First-principles data

RPBE+D3 predicts that a (110) film of GeSe2 (about 7 Å thick, with S for the outermost Se) has a calculated energy band gap of 0.0 eV.
SevenNet-l3i5 (machine-learned potential) predicts that NbVC (P3m1) has a GH of 69.48 GPa, a Young's modulus (Voigt–Reuss–Hill average) of 187.9 GPa, a C11 of 295.0 GPa, a C12 of 145.5 GPa, a C13 of 172.3 GPa and a C33 of 353.0 GPa.
r2SCAN+rVV10 gives a silicon atom occupying a germanium lattice site (SiGe) in Li2GeO3 (lithium metagermanate) (Cmc2_1) (1 in 6) a calculated largest energy gap near the Fermi level of 4.589 eV and a calculated energy of the lowest unoccupied state relative to the highest occupied state of 4.589 eV. Experimentally, undoped Li2GeO3 (Cmc21) has an optical gap of 6.0 eV.
LDA gives the (001) face of Ge (germanium) (7.1 Å film, hydrogen-capped) an electron affinity of 3.0 eV.
PBEsol predicts that Ge3C (P-6m2) has an enthalpy of formation of 0.6 eV/atom.
LDA gives the (10-10) surface of VMoN2 (P-3m1) (4.8 Å film) (remark: doubtful: it includes the strain energy of another functional's geometry) an E_surf of 2.6 J/m2.
mBJ gives CdCO3 (cadmium carbonate) (Pnma) (remark: doubtful) a hole effective mass (harmonic mean over directions) of 2.916 mₑ.
r²SCAN predicts that Cd5Hg3SSeTe6 (P1) has a me* of 0.04 mₑ.
PBE gives the (110) surface of PdSe2 (Pa-3) (6.6 Å film) a WF of 5.0 eV. In experiments on PdSe2 (puckered pentagonal layered, Pbca), the work function is 4.88 eV (film, 20 layers, Kelvin probe force microscopy).
PBEsol predicts that the (11-20) face of Hg3SeTe2 (P3m1) (6.8 Å film) has a mean nearest-neighbour (NN) spacing of 2.700 angstrom, a slab thickness between the outermost nuclei of 5.045 angstrom and a smallest interatomic separation of 2.598 angstrom.
PBE predicts that the (10-10) face of Pd6Ge2Si (P-62m) (11.6 Å film) has an E_surf of 1.2 J/m2.
PBE predicts that the (11-20) face of Zn2SSe (R3m) (5.9 Å film) has an ionization potential (IP) of 5.9 eV.